Simulation summary

CdHgZnTe$_{3}$ [P3m1] / PBE+D3 (remark: doubtful: the gap is so narrow that the bands may be crossed or inverted) / computed smallest direct gap 0.092 eV
NiAl$_{7}$ [Cmmm], -3% uniaxial strain along [100] / PBE / density of states within about 0.2 eV of the Fermi level 0.400 states/eV per atom / energy relative to the unstrained cell 4.551 meV/atom / uniaxial stress, positive in tension -2.770 GPa
LiNbO3-type MgSnO$_{3}$ / PET-OMat-S (machine-learned potential) / lowest optical phonon at the zone centre (negative if imaginary) 176.4 cm⁻¹
Ge2Sn [P-3m1] / PBE / density of states within about 0.2 eV of the Fermi level 0.157 states/eV per atom
ordered ScTa$_{0.5}$Nb$_{0.5}$Se$_{3}$ [R3], at 2 GPa / r²SCAN / density of states within about 0.2 eV of the Fermi level 0.455 states/eV per atom
MoSi [P2$_{1}$3] / PBEsol / density 7.273 g/cm³ / mean distance to the nearest neighbour 2.427 Å / lattice constant a 4.838 Å / mean distance from the Mo site to its 13 nearest neighbours 2.768 Å
GeC [P63/mmc], at 1 GPa / GFN1-xTB (tight binding) / volume 17.8 Å³ per atom
PdIrSi$_{2}$ [Pmm2] / PBEsol / density 10.78 g/cm³ / mean distance to the nearest neighbour 2.448 Å / lattice constant a 2.980 Å / lattice constant b 3.624 Å / lattice constant c 15.18 Å / mean distance from the Ir site to its 10 nearest neighbours 2.684 Å
ordered InSb$_{0.25}$As$_{0.5}$P$_{0.25}$ [P$\bar{4}$2m] / PBE+D3 (remark: without LO-TO splitting) / highest zone-center phonon 281 cm⁻¹
PdNi [P$\bar{6}$m2], -1.5% biaxial strain in the (10-10) plane / PBE / density of states within about 0.2 eV of the Fermi level 1.930 states/eV per atom / mean Fermi velocity 1.975 10⁵ m/s / spin polarisation near the Fermi level -83.09 % / largest spin moment on one atom 0.881 μB / energy relative to the unstrained cell 4.505 meV/atom / mean in-plane stress, positive in tension -3.775 GPa
MgSiO3 [C2/m], +2.25% uniaxial strain along [010] / PBEsol / computed smallest direct gap 4.348 eV; vs observed: unstrained MgSiO3 (enstatite, Pbca): band gap = 8.8 eV (300 K, normal-incidence specular reflectance)
h-BN, +0.75% biaxial strain in the (0001) plane / GW (G0W0 from PBE) / computed smallest direct gap 5.033 eV; vs observed: BN (hexagonal (layered), P63/mmc): smallest direct gap = 6.42 eV (film, 300 K, photocurrent excitation spectroscopy)